DFT results

| Compound | Symmetry | lab value | Theory | Result |
|---|---|---|---|---|
| NaCaTlSn | F-43m | - | r²SCAN | r2SCAN E$_{g}$ w/o SOC 0.23 eV |
| orthorhombic La$_{3}$InTe$_{6}$ | Cmc2$_{1}$ | - | r²SCAN+rVV10 | enthalpy of formation -1.48 eV per atom |
| hexagonal Hf$_{2}$Mn$_{3}$Si | P6$_{3}$/mmc | - | r²SCAN | nearest-neighbour Mn–Mn distance 2.46 Å; nearest-neighbour bond length d(Mn–Si) 2.54 Å; nearest-neighbour bond length d(Hf–Mn) 2.94 Å |
| hexagonal Ti$_{2}$NbB$_{6}$ | P6/mmm | - | r²SCAN | ε′(633 nm) 0.44; ε$_{2}$ at 633 nm 21 |
| Hf6ON | P-31c | - | r²SCAN | bulk modulus 159 GPa |
| monoclinic lithium iron silicate | P2$_{1}$/c | Li2FeSiO4 (Pmn21): volume 10.44 Å³/atom (diffraction) | r²SCAN+U | average volume per atom 10.4 Å³/atom |
| monoclinic FeAsO$_{2}$Cl | P2$_{1}$/m | - | r²SCAN+U | Bader partial charge averaged over Fe sites 1.45 e; Bader partial charge averaged over As sites 1.80 e; Bader partial charge averaged over O sites -1.26 e; Bader partial charge averaged over Cl sites -0.72 e |
| monoclinic Tl$_{2}$LaNpSe$_{4}$ | P2/m | - | HSE06 | theoretical min. direct gap 2.01 eV |